DFT results

Q: What does DFT-PBEsol give for orthorhombic Ag3Au5Al6 (No. 38) (at 7.5 GPa)?
A: The volume is 15.3 Å³ per atom.

Q: What does DFT-r2SCAN give for SrY3Mg4 (P4/mmm) (remark: without LO-TO splitting)?
A: The highest zone-center phonon frequency is 218 cm⁻¹.

Task: estimate the DFT-PBEsol result for tetragonal Y2S2Te (No. 139).
Answer: hole mass (harmonic mean over directions) 0.298 m_e

Q: What does HSE06+D3 give for C4H8I4Sn (P-421c)?
A: The lattice constant a is 9.501 Å, the lattice constant c is 7.392 Å, the density is 3.397 g/cm³, the mean distance to the nearest neighbour is 1.396 Å, the shortest distance from H to its first shell of neighbours is 1.087 Å and the longest distance from H to its first shell of neighbours is 1.088 Å.
In the lab, it shows a = 9.402, c = 7.405 Å (298 K, diffraction).

Q: What does PBEsol+DMFT give for cubic FeIr7 (No. 225) (remark: not the ground state)?
A: The largest lasting moment of a d shell in the paramagnet is 1.345 μB, the largest instantaneous moment of a d shell is 2.228 μB and the mass enhancement of the quasiparticles is 1.428.

Q: What does DFT-r2SCAN give for orthorhombic Hf2TiCrN4 (No. 74) (Imma order with 46% unlike pairs)?
A: The volume is 10.4 Å³ per atom.

Task: estimate the DFT (LDA) result for Pt2Cu3Al5 (P4/mmm) (+2.4% uniaxial strain along [110]).
Answer: density of states within about 0.2 eV of the Fermi level 0.274 states/eV per atom

Task: estimate the WC result for TiAl3N4 (Pm-3m) (on the lattice of Al3InN4).
Answer: density of states within about 0.2 eV of the Fermi level 0.206 states/eV per atom and largest spin moment on one atom 0.048 μB

Task: estimate the EAM (force field) result for orthorhombic Al3Mo5 (No. 44) (remark: doubtful: it relaxed to a cell whose proportions differ from the given one's by over 8%).
Answer: lowest optical phonon at the zone centre (negative if imaginary) 83.22 cm⁻¹

Q: What does DFT-HSE06 give for orthorhombic Cs3SbO4 (No. 44)?
A: The theoretical band gap is 4.39 eV.

Q: What does DFT-HSE06 give for Sn6SSeTe4 (P-3m1) (on the lattice of Ge6SSeTe4) (remark: doubtful: the k-points may have missed a band edge, or a crossing of bands)?
A: The theoretical band gap is 0.22 eV.

Task: estimate the r2SCAN+rVV10 result for trigonal MoSiO2 (No. 156).
Answer: density 5.659 g/cm³, mean distance to the nearest neighbour 1.887 Å, lattice constant a 2.741 Å, lattice constant c 7.035 Å and mean distance from the Si site to its first shell of neighbours 1.719 Å

Q: What does rev-vdW-DF2 give for Ru2SiGe (P-3m1) (remark: doubtful: it includes the strain energy of another functional's geometry)?
A: The formation energy is -0.39 eV per atom.

Task: estimate the PET-OMAD-S (machine-learned potential) result for monoclinic HfSn2NbS8 (No. 12).
Answer: shear modulus (Hill average) 24.38 GPa, Young's modulus (Hill average) 59.78 GPa, Poisson's ratio (Hill average) 0.226, longitudinal speed of sound in a polycrystal 3.832 km/s, transverse speed of sound in a polycrystal 2.279 km/s and elastic Debye temperature 265.9 K

Task: estimate the DFT-PBEsol result for CaRh3Si2 (P6/mmm).
Answer: density of states within about 0.2 eV of the Fermi level 0.291 states/eV per atom

Task: estimate the PBEsol+DMFT result for CoRu6 (R-3m).
Answer: largest lasting moment of a d shell in the paramagnet 0.593 μB, largest instantaneous moment of a d shell 1.632 μB and mass enhancement of the quasiparticles 1.401

Task: estimate the DFT (LDA) result for CsRbOsCl4Br2 (I-4m2).
Answer: density of states within about 0.2 eV of the Fermi level 0.644 states/eV per atom, spin polarisation near the Fermi level -95.60 % and largest spin moment on one atom 1.391 μB

Task: estimate the r2SCAN+rVV10 result for cubic Ti6NiPt (No. 200).
Answer: formation energy -0.43 eV per atom

Q: What does DFT-r2SCAN give for a sheet of Ge2SSe3 (remark: doubtful)?
A: The electron affinity is 5.83 eV.

Q: What does SevenNet-l3i5 (machine-learned potential) give for Ta2Mo5 (I4/mmm)?
A: The lowest optical phonon at the zone centre (negative if imaginary) is 59.77 cm⁻¹.

Q: What does DFT-HSE06 give for monoclinic CoNi2Pt3Al6 (No. 6)?
A: The theoretical band gap is 0.00 eV.

Task: estimate the OFR2 result for Ba3RuFe2O9 (P-3m1) (remark: doubtful: it includes the strain energy of another functional's geometry).
Answer: formation energy -2.05 eV per atom

Q: What does DFT (LDA) give for tetragonal magnesium tantalate (MgTa2O6) (No. 136) (-4.5% biaxial strain in the (001) plane)?
A: The theoretical smallest direct gap is 3.086 eV.
When MgTa2O6 (P42/mnm) is measured, the optical gap is 4.28 eV (at an unstated temperature, from the absorption edge in transmission, on a single crystal).

Q: What does DFT-r2SCAN give for orthorhombic ordered Sn0.5Si0.5O2 (No. 65)?
A: The formation energy is -2.23 eV per atom.

Q: What does PET-OMAD-S (machine-learned potential) give for In4AlPAs4 (Imm2)?
A: The volume is 26.5 Å³ per atom.

Q: What does EAM (force field) give for tetragonal Cu2Al3 (No. 139)?
A: The volume is 15.0 Å³ per atom.

Task: estimate the PBEsol+SOC result for tetragonal NdPd2Sn2 (No. 139) (on the lattice of NdPd2Ge2).
Answer: density of states within about 0.2 eV of the Fermi level 1.462 states/eV per atom, largest spin moment on one atom 3.004 μB and largest orbital moment on one atom, in size 2.288 μB

Q: What does DFT-r2SCAN give for Ru3Ir (Pmm2)?
A: The volume is 13.7 Å³ per atom.

Q: What does rev-vdW-DF2 give for triclinic AlSeCl7 (No. 1) (remark: doubtful)?
A: The hole mass (harmonic mean over directions) is 5.758 m_e.

Task: estimate the vdW-DF-cx result for orthorhombic AgZn5 (No. 65) (-2.4% biaxial strain in the (001) plane).
Answer: density of states within about 0.2 eV of the Fermi level 0.295 states/eV per atom

Q: What does BEEF-vdW give for cubic Mn23C6 (No. 225) (at 1.5 GPa) (remark: doubtful)?
A: The density of states within about 0.4 eV of the Fermi level is 1.036 states/eV per atom.

Q: What does DFT-r2SCAN give for RhPdAs (P4/nmm)?
A: The density of states within about 0.2 eV of the Fermi level is 0.144 states/eV per atom.